First-principles data

Y2RuF2 (I4/mmm, no. 139) | PBEsol | volume per atom 15.8 Å³ per atom
V5CrPd2 (P-4m2, no. 115) | PBEsol | volume per atom 13.2 Å³ per atom
CrGaSe3 (Cmc21, no. 36) | vdW-DF2 | volume per atom 25.2 Å³ per atom [lab value: CrGaSe3 (Pnma): volume = 23.41 Å³/atom (diffraction)]
ordered In0.75Ga0.25Te (R-3m, no. 166) | PBEsol | volume per atom 28.0 Å³ per atom
CoWP2 (P63/mmc, no. 194) | PBEsol | volume per atom 12.8 Å³ per atom
Cu2PtNiAl4 (P4/mmm) | r2SCAN | volume per atom 13.0 Å³ per atom
Cu3AgZn2Zr2Se8 (C2, no. 5) | PBEsol | volume per atom 22.9 Å³ per atom
Al4Co4Ni4CuAg3 (Immm, no. 71) | MACE-MPA-0 (machine-learned potential) | volume per atom 12.8 Å³ per atom
TiW2CrN2 (P4mm, no. 99) | MACE-MPA-0 (machine-learned potential) | volume per atom 11.2 Å³ per atom
Ta2RhCo (Pmmm) | r2SCAN | volume per atom 14.8 Å³ per atom
MgNbFeNi (F-43m, no. 216) | PET-OMat-S (machine-learned potential) | volume per atom 14.1 Å³ per atom
ordered Mg0.5Hg0.5Se (Cm, no. 8) | r2SCAN | volume per atom 27.8 Å³ per atom
Rb2NbBr2I4 (C2/m, no. 12) | PET-MAD-S 1.6 (machine-learned potential) | volume per atom 38.7 Å³ per atom
Cd3Zn3S2TeSe3 (Pm) | Stillinger-Weber (force field) | volume per atom 25.1 Å³ per atom
VMn2Ga (Fm-3m, no. 225) | r2SCAN (remark: doubtful) | volume per atom 13.9 Å³ per atom [lab value: volume = 14.15 Å³/atom (diffraction)]
Fr3YLu2S6 (C2/m) | r2SCAN | volume per atom 29.1 Å³ per atom
Mg2Zn3S4O (C2, no. 5) | MACE-MPA-0+D3(BJ) (machine-learned potential) | volume per atom 18.4 Å³ per atom
ThNpO2Se2 (Imma, no. 74) | PBEsol | volume per atom 17.8 Å³ per atom
PtNi4 (I4/m) | r2SCAN | volume per atom 11.6 Å³ per atom
Li3TeF (Pm-3m, no. 221) | WC | volume per atom 14.7 Å³ per atom
V6Mo (R-3, no. 148) | r2SCAN+SOC | volume per atom 13.6 Å³ per atom
Cs2GeBr4ClI (I4mm, no. 107) | HSE06 | volume per atom 38.0 Å³ per atom
tetragonal CsAgCl2 | PBEsol | volume per atom 30.0 Å³ per atom [lab value: CsAgCl2 (Cmcm): volume = 29.84 Å³/atom (diffraction)]
Y6LaSbO12 (R-3) | PBEsol | volume per atom 15.2 Å³ per atom